We ran DFT (PBE) on a (001)-oriented surface of baddeleyite titanium dioxide (10.0 Å film) and found that its E_vac − E_VBM is 7.62 eV. Experiment gives TiO2 (P42/mnm) an ionisation energy of 7.57 eV (single crystal, (001) face, UPS work function plus XPS valence-band edge). We ran DFT (PBEsol) on a (11-20)-oriented surface of C2 Ta1 Ti1 [#166] (9.3 Å film) and found that its density of states within about 0.2 eV of the Fermi energy is 0.376 states/eV per atom. When Bi at the Sn position (Bi(Sn)) (site 1 of 2) in Ge1 Hf1 O8 Sn2 [#35] (1 in 4) is calculated with hybrid DFT (HSE06), the theoretical maximum gap around the Fermi energy is 1.638 eV and the theoretical HOMO-LUMO gap is 0.000 eV. We ran DFT (PBE) on a (001)-oriented surface of Mo1 Si6 W2 [#71] (9.7 Å film) and found that its density of states within about 0.2 eV of the Fermi energy is 0.513 states/eV per atom.